| crystal | symmetry | case | functional | remark | result | measured |
|---|---|---|---|---|---|---|
| perovskite TlMnF<sub>3</sub> | - | +2.25% uniaxial strain along [001] | DFT (r2SCAN) | - | largest on-site spin moment 4.579 μ_B; strain-induced change in total energy 1.796 meV/atom; uniaxial tensile stress (negative in compression) 1.881 GPa | unstrained TlMnF3 (cubic perovskite, Pm-3m): ordered moment = 4.9 μB (for Mn, 4.2 K, neutron diffraction) |
| orthorhombic Ta<sub>4</sub>CoPt<sub>6</sub>Ge<sub>2</sub> | Pbam, No. 55 | - | DFT (PBE) | - | largest on-site spin moment 1.460 μ_B | - |
| Ba3Mn2S8 | R-3m | - | DFT (PBE) | not the ground state | largest on-site spin moment 1.881 μ_B | - |
| trigonal W<sub>3</sub>VSe<sub>4</sub>Te<sub>4</sub> | P3m1, No. 156 | - | hybrid DFT (HSE06) | - | largest on-site spin moment 1.336 μ_B | - |
| FeCo3Ge2O8 | C2/m | - | PBE+U | - | largest on-site spin moment 3.740 μ_B | - |
| SrTi2HfO6 | R32 | - | hybrid DFT (HSE06) | - | largest on-site spin moment 0.604 μ_B | - |
| triclinic Mn<sub>3</sub>PdSb<sub>12</sub> | P-1, No. 2 | - | DFT (PBE) | - | largest on-site spin moment 2.440 μ_B | - |
| rhombohedral MnPSe<sub>3</sub> | R-3, No. 148 | - | DFT-LDA | - | largest on-site spin moment 3.965 μ_B | ordered moment = 4.666 μB (layered rhombohedral, powder, for Mn, 15 K, neutron magnetic PDF) |
| hexagonal Hf<sub>3</sub>V<sub>4</sub>Fe<sub>3</sub>Si<sub>6</sub> | P-62m, No. 189 | - | DFT (PBE) | - | largest on-site spin moment 2.030 μ_B | - |
| monoclinic CuMnP<sub>2</sub>O<sub>7</sub> | P2<sub>1</sub>, No. 4 | - | PBE+U | - | largest on-site spin moment 4.600 μ_B | - |
| monoclinic Ni<sub>2</sub>As<sub>2</sub>VO<sub>8</sub> | P2<sub>1</sub>/c, No. 14 | - | PBE+U | - | largest on-site spin moment 2.690 μ_B | - |
| orthorhombic CdMnO<sub>2</sub> | Pmmm, No. 47 | - | DFT (r2SCAN) | - | largest on-site spin moment 4.522 μ_B | - |